First-principles data

hexagonal MoN6Nb5 [P-6m2]
functional: PBEsol
near-Fermi-level density of states (DOS, window half-width ≈ 0.4 eV): 0.281 states/eV per atom
polycrystalline shear modulus in the Voigt-Reuss-Hill approximation: 193.9 GPa
VRH-averaged elastic modulus E: 490.1 GPa
single-crystal elastic constant C11: 619.6 GPa
single-crystal elastic constant C12: 225.4 GPa
single-crystal elastic constant C13: 194.1 GPa

cubic CaMgSi [F-43m]
functional: HLE17
hole effective mass (harmonic mean over directions): 1.298 m0

tetragonal MgO5Zn4 [I-4]
functional: HSE06
theoretical lowest direct band-gap energy E_dir: 2.926 eV
measured: Zn0.8Mg0.2O (alloy, Fm-3m): smallest direct gap 4.73 eV (film, abstract says band gap)

trigonal GaIn2NSb2 [P3m1]
functional: PBEsol
volume: 25.6 A^3/atom

monoclinic Ga5P4Sb [Cm], keeping the Ga5As4Sb lattice
functional: MACE-MPA-0 (machine-learned potential)
lowest Γ-point phonon frequency excluding acoustic modes (imaginary reported as negative): 65.91 cm^-1

orthorhombic AgBi2In2Ni [F222]
functional: BEEF-vdW
near-Fermi-level density of states (DOS, window half-width ≈ 0.4 eV): 0.532 states/eV per atom

trigonal Ni2Sn3 [P-3m1]
functional: r2SCAN+rVV10
volume: 18.6 A^3/atom

monoclinic Br2Sn [C2/m]
functional: LDA
theoretical energy band gap: 1.52 eV
measured: Br2Sn (Pnma): band gap 3.4 eV (powder, 300 K, diffuse reflectance)

tetragonal AlGaZr4 [I422]
functional: r2SCAN
volume: 20.7 A^3/atom

monoclinic MgS2Te2Zn3 [C2], -0.8% uniaxial strain parallel to [100]
functional: r2SCAN
strain energy: 0.278 meV per atom
uniaxial stress (+ tensile, − compressive): -0.451 GPa

B2NAs [P-4m2], +0.8% uniaxial strain along [001]
functional: PBEsol
strain energy: 0.724 meV per atom
uniaxial stress (+ tensile, − compressive): 3.206 GPa

tetragonal Ca2F2FeO2 [I4/mmm]
functional: HSE06
magnetization M: 0.57 μB/atom